With r2SCAN, we obtain for Be1 Hg2 Te3(100) (space group Cmc2_1) an IP of 5.22 eV.
With r2SCAN, we obtain for Fe3Zn5 (space group Cmmm) a B0 of 126 GPa.
With HSE06, we obtain for S1 Si8 Te7 (space group R3m) a bandgap calculated with spin–orbit coupling (SOC) of 0.12 eV.
Calculations on SrCa4O5 (space group C2/m) with Boltzmann equation in r2SCAN yield a fraction of the phonon thermal conductivity carried by interband tunneling at 300 K (r2SCAN BTE) of 5.09 %, a lattice thermal conductivity anisotropy ratio κ_max/κ_min at 300 K (BTE, r2SCAN) of 1.71, a minimum over directions of the r2SCAN lattice thermal conductivity (LTC) at 300 K of 5.59 W/(m K), an average phonon broadening relative to mode frequency at 300 K from the BTE with the r2SCAN functional of 1.93 % and a Tr(κL)/3 at 300 K from DFT (r2SCAN) and the Boltzmann transport equation of 7.69 W/(m K).
Calculations on γ-magnesium orthogermanate with r2SCAN, Reuss's bound at 300 K yield a Reuss bulk modulus KR at 300 K (r2SCAN) of 169.7 GPa. When it is measured, the bulk modulus is 179 GPa (spinel, single crystal, 298 K, adiabatic).
Calculations on Cl3 In1 Na1(10-14) (space group R3) with r2SCAN yield a specific surface energy of 0.17 J/m^2.
Calculations on Fe4 Hf1 Nb1(100) (space group F-43m) with r2SCAN yield a specific surface energy of 2.78 J/m^2.
With r2SCAN+rVV10, we obtain for In2 Ir1 Sr1 (space group Cmcm) a ΔHf of -0.51 eV/atom.
With HSE06+D3, we obtain for BiTaO4 (space group Pnna) a volume per atom of 13.5 Å³ per atom. In the lab, it shows a volume of 13.72 Å³/atom (diffraction).
Calculations on MgCu2 (space group Fd-3m) with r2SCAN+rVV10 yield a B0 of 107 GPa. When MgCu2 (Fd-3m) is measured, the bulk modulus is 87.99 GPa (298 K, adiabatic).
With r2SCAN, we obtain for orthorhombic holmium orthoferrite (remark: without scattering by spins) a BTE-calculated LTC along the a axis at 300 K using r2SCAN of 4.89 W/(m K), a lattice contribution to the thermal conductivity along b at 300 K (Boltzmann transport, r2SCAN meta-GGA) of 4.70 W/(m K), a c-axis κ_lat at 300 K from first-principles Boltzmann transport (r²SCAN) of 5.07 W/(m K), a directionally averaged lattice thermal conductivity κl at 300 K for a monoisotopic composition (Peierls–Boltzmann equation, r2SCAN) of 4.91 W/(m K) and a maximum directional lattice thermal conductivity at 300 K from the Boltzmann transport equation with r2SCAN of 5.07 W/(m K).
Calculations on Nb1 Ni4 (space group I4/m) with r2SCAN yield a net spin moment of 0.00 μB per atom.
Calculations on La4 Mg1 Mo2 O12 (space group C2/m) with r2SCAN yield a shear modulus of 46 GPa and an elastic modulus (E) of 123 GPa.
With HSE06, we obtain for Al1 Ga1 N2 (space group P3m1) a BTE-calculated a-axis lattice thermal conductivity κL at T = 300 K at the HSE06 level of 215.16 W/(m K), a κ_lat along the b axis at 300 K from the phonon Boltzmann equation in HSE06 of 215.16 W/(m K), a HSE06 lattice thermal conductivity κ_lat in the c direction at 300 K from the phonon Boltzmann equation of 138.58 W/(m K), a mean free path above which phonons carry half of the heat at 300 K (Boltzmann transport, HSE06) of 536.5 nm, a HSE06-BTE average κ_lat at 300 K with no isotope scattering of 203.19 W/(m K) and a proportion of heat-carrying phonon scattering due to 4-phonon interactions at 300 K (Peierls-Boltzmann equation, HSE06 hybrid functional) of 2.6 %.
With HSE06, we obtain for Ag3AsS3 (space group C2/c) a highest Γ-point phonon frequency without LO–TO splitting (HSE06) of 388 cm⁻¹, a Raman scattering efficiency of the strongest peak in the 150–450 cm⁻¹ range (HSE06) of 1394.4 10⁻⁹ per cm and steradian, a HSE06 Raman efficiency summed over all non-longitudinal modes between 150 and 450 cm⁻¹ of 2958.7 10⁻⁹ per cm and steradian, a HSE06 peak area of the strongest Raman mode in the 150–450 cm⁻¹ region, normalized to the area of the entire spectrum of 37 % and a wavenumber of the most intense Raman band in the 150–450 cm⁻¹ region at the HSE06 level of 387 cm⁻¹. Experiment gives Ag3AsS3 (R3c) a highest zone-centre phonon of 364 cm⁻¹ (powder, 77 K, infrared absorption).
Calculations on Fe1 Ir1 O4 (space group I4_1md) with r2SCAN yield a shear modulus of 86 GPa and an elastic modulus (E) of 229 GPa.